| Formula | Symmetry | Case | Theory | Result | experiment |
|---|---|---|---|---|---|
| ordered AlP0.5As0.5 | R3m | - | PET-OMAD-S (machine-learned potential) | volume 21.6 Å³/atom | - |
| CuBiSeCl2 | Cmcm | - | PBEsol+D3(BJ) | calculated band gap 0.51 eV | CuBiSeCl2 (Pnma): band gap 1.33 eV (powder, 300 K, diffuse reflectance) |
| Ni2PdCuSn4 | P2/m | - | DFT (r2SCAN) | calculated band gap 0.00 eV | - |
| Pb2SnHfO6 | R3m | -4.5% [11-20] uniaxial strain | PET-MAD-S 1.6 (machine-learned potential) | energy relative to the unstrained cell 18.70 meV/atom; uniaxial stress, positive in tension -9.418 GPa | - |